{"formula": "SrZn2As2", "sg": "P-3m1", "xc": "PBEsol", "density ρ [g/cm^3]": 5.588, "mean nearest-neighbour (NN) spacing [Å]": 2.641, "a-axis lattice constant [Å]": 4.191, "cell length c [Å]": 7.195, "mean distance between the arsenic site and the 4 closest atoms [Å]": 2.539, "experiment": "a = 4.223, c = 7.268 Å (powder X-ray diffraction)"}
{"formula": "H4NbTi", "sg": "P4/mmm", "xc": "PBEsol", "density ρ [g/cm^3]": 5.467, "mean nearest-neighbour (NN) spacing [Å]": 1.912, "Ti–neighbour distance averaged over the 8 closest atoms [Å]": 1.905, "Nb–neighbour distance averaged over the 8 closest atoms [Å]": 1.947}
{"formula": "V3MoAl2N2", "sg": "P3m1", "xc": "PBEsol", "density ρ [g/cm^3]": 5.866, "mean nearest-neighbour (NN) spacing [Å]": 2.181, "a-axis lattice constant [Å]": 2.851, "cell length c [Å]": 13.30, "mean distance between the vanadium site and the 3 closest atoms [Å]": 1.987}
{"formula": "Heusler ZrPd2Al", "sg": "Fm-3m", "xc": "PBEsol", "density ρ [g/cm^3]": 8.445, "mean nearest-neighbour (NN) spacing [Å]": 2.765, "a-axis lattice constant [Å]": 6.385, "mean distance between the zirconium site and the 8 closest atoms [Å]": 2.765, "experiment": "a = 6.394 Å (polycrystal, powder X-ray diffraction)"}
{"formula": "AgCuTi2", "sg": "P4/mmm", "xc": "PBEsol", "density ρ [g/cm^3]": 7.387, "mean nearest-neighbour (NN) spacing [Å]": 2.680, "a-axis lattice constant [Å]": 2.754, "cell length c [Å]": 7.917, "mean distance between the silver site and the 12 closest atoms [Å]": 2.854}
{"formula": "CTaW", "sg": "R3m", "xc": "PBEsol", "density ρ [g/cm^3]": 16.11, "mean nearest-neighbour (NN) spacing [Å]": 2.128, "a-axis lattice constant [Å]": 3.028, "cell length c [Å]": 14.67, "mean distance between the tantalum site and the 3 closest atoms [Å]": 2.164}
{"formula": "CaGeN2", "sg": "R-3m", "xc": "PBEsol", "density ρ [g/cm^3]": 3.389, "mean nearest-neighbour (NN) spacing [Å]": 1.881, "a-axis lattice constant [Å]": 3.715, "cell length c [Å]": 17.30, "mean distance between the germanium site and the 2 closest atoms [Å]": 1.689}
{"formula": "LaIr2Si2", "sg": "I4/mmm", "xc": "PBEsol", "density ρ [g/cm^3]": 11.16, "mean nearest-neighbour (NN) spacing [Å]": 2.564, "a-axis lattice constant [Å]": 4.102, "cell length c [Å]": 10.25, "mean distance between the iridium site and the 4 closest atoms [Å]": 2.410, "experiment": "a = 4.111, c = 10.3 Å (ThCr2Si2-type (low-temperature polymorph), 300 K, powder XRD)"}